Computed values

1. (010) ordered GaAs0.5P0.5 surface in Cm, 11.7 Å thick film: PBEsol γ_surf 0.69 J m-2
2. HfZr2TiO8 in C222, neutral O vacancy (next to 1 Ti and 2 Zr), 36-atom cell, from the pure elements: PBEsol defect formation energy 5.97 eV
3. (110) ordered W0.6Mo0.4 surface in C2/m, 4.2 Å thick film: PBEsol mean nearest-neighbor separation 2.469 Å, distance between the top and bottom atomic planes of the slab 2.932 Å, smallest interatomic separation 2.430 Å
4. ZrO2 in P42/nmc, (100) surface, 10.9 Å film: PBE γ_surf 0.89 J m-2 [experiment: ZrO2 (tetragonal, P42/nmc): mean surface energy 0.9 J/m² (powder, nanostructure, surface enthalpy, nanocrystalline, area from XRD crystallite size, oxide melt solution calorimetry)]
5. (001) C3 Mo2 Nb2 Ta2 surface in C2/m, 14.0 Å thick film: PET-MAD-S 1.6 (machine-learned potential) γ_surf 2.49 J m-2
6. rock-salt cadmium sulfide: LAK (remark: doubtful: it includes the strain energy of another functional's geometry) formation energy -0.77 eV atom⁻¹ [experiment: CdS (greenockite, P63mc): formation enthalpy -161.9 kJ/mol (298.15 K)]
7. (0001) Al1 Ga1 O3 surface in R-3, 13.4 Å thick film: HSE06@PBE calculated E_gap 5.27 eV [experiment: Al1 Ga1 O3 (alloy, R-3c): band gap 6.45 eV (film, XPS energy-loss onset)]
8. PdPtSi2 in Pmn21, (100) surface, 5.4 Å film: revPBE (remark: doubtful: it includes the strain energy of another functional's geometry) γ_surf 1.32 J m-2